{"compound": "Pt7ZnGa4", "space_group": "P4mm", "method": "r²SCAN", "ΔH_f [eV atom⁻¹]": -0.5}
{"compound": "MnAg3Sn4", "space_group": "P-3m1", "method": "r²SCAN", "ρ [g/cm^3]": 7.84, "energy above the convex hull of competing phases [meV per atom]": 95, "energy of cohesion [eV atom⁻¹]": 3.03, "D(E_F) [per eV per atom]": 0.38}
{"compound": "Ti2RuIr", "space_group": "P4/mmm", "system": "(100) surface", "method": "r²SCAN", "surface energy per unit area [J m⁻²]": 2.3}
{"compound": "HgGeF6", "space_group": "R-3", "method": "r²SCAN+rVV10", "magnetic moment per atom [Bohr magnetons per atom]": 0.0}
{"compound": "IrSbTe", "space_group": "P213", "method": "r²SCAN+rVV10", "ρ [g/cm^3]": 11.03, "energy above the convex hull of competing phases [meV per atom]": -99, "energy of cohesion [eV atom⁻¹]": 4.74, "expt.": "density = 11.2 g/cm³ (pyrite type, 298 K, ordered, X-ray density)"}
{"compound": "Ba2AgNb3O10", "space_group": "I-4m2", "method": "r²SCAN", "magnetic moment per atom [Bohr magnetons per atom]": 0.0}
{"compound": "Mn2Os3Si(1 3 2)", "space_group": "Cmcm", "method": "r²SCAN", "electron work function [eV]": 4.9}
{"compound": "MgZn3O4", "space_group": "Pm-3m", "method": "HSE", "magnetic moment per atom [Bohr magnetons per atom]": 0.0}
{"compound": "TcSi22O44(SO4)", "space_group": "C2", "method": "r²SCAN", "remark": "the magnetic order is undecided", "magnetic moment per atom [Bohr magnetons per atom]": 0.0}
{"compound": "TiNiSn (titanium nickel tin)", "space_group": "F-43m", "method": "LAK", "volume per atom [Å³/atom]": 18, "expt.": "volume = 17.47 Å³/atom (diffraction)"}
{"compound": "ErScNi", "space_group": "Pmc2_1", "method": "r²SCAN", "ΔH_f [eV atom⁻¹]": -0.3}
{"compound": "GaWN3", "space_group": "Cmme", "method": "r²SCAN", "ρ [g/cm^3]": 5.56, "energy above the convex hull of competing phases [meV per atom]": 214, "energy of cohesion [eV atom⁻¹]": 5.35}
{"compound": "YSn4Te2", "space_group": "P-3m1", "method": "r²SCAN", "ρ [g/cm^3]": 5.29, "energy above the convex hull of competing phases [meV per atom]": 61, "energy of cohesion [eV atom⁻¹]": 3.68, "D(E_F) [per eV per atom]": 0.01}
{"compound": "Li2In2GeSe6", "space_group": "Cc", "system": "(110) surface", "method": "r²SCAN+rVV10", "remark": "perhaps lowered by a distortion", "surface energy per unit area [J m⁻²]": 0.4}
{"compound": "RbCu2Ga3O6", "space_group": "R-3m", "method": "HSE", "calculated VBM–CBM gap [eV]": 2.5}
{"compound": "ZrMoC2(11-28)", "space_group": "P6_3/mmc", "method": "r²SCAN", "electron work function [eV]": 3.6}